Volume, by material and method

NaLiCO3 (P1). Calculations give 10.66 Å³/atom with DFT-r2SCAN. In the lab it is 10.78 Å³/atom (295 K, diffraction).

Er5Co4Si14 (P21/c). Calculations give 15.79 Å³/atom with DFT-r2SCAN. Measurements give 15.94 Å³/atom (diffraction).

PrOs2Si2 (I4/mmm). Calculations give 17.56 Å³/atom with DFT-r2SCAN and 17.73 Å³/atom with DFT-PBE. Experiment gives 17.20 Å³/atom (diffraction).

KTlO (C2/m). Calculations give 22.98 Å³/atom with DFT-PBEsol, 23.46 Å³/atom with DFT-r2SCAN and 24.81 Å³/atom with DFT-PBE. Measurements give 23.41 Å³/atom (diffraction).

C12H8BrCuN2 (P-1). Calculations give 11.42 Å³/atom with r2SCAN+rVV10. Measurements give 12.07 Å³/atom (173 K, diffraction).

C4H4CdCl2N6 (C2/c). Calculations give 12.96 Å³/atom with r2SCAN+rVV10. Experiment gives 13.47 Å³/atom (213 K, diffraction).

C5H10Ag2N4S2 (P2/c). Calculations give 11.32 Å³/atom with r2SCAN+rVV10. Experiment gives 11.71 Å³/atom (293 K, diffraction).

LaMoBO6 (P21). Calculations give 12.86 Å³/atom with DFT-r2SCAN. Measurements give 12.79 Å³/atom (293 K, diffraction).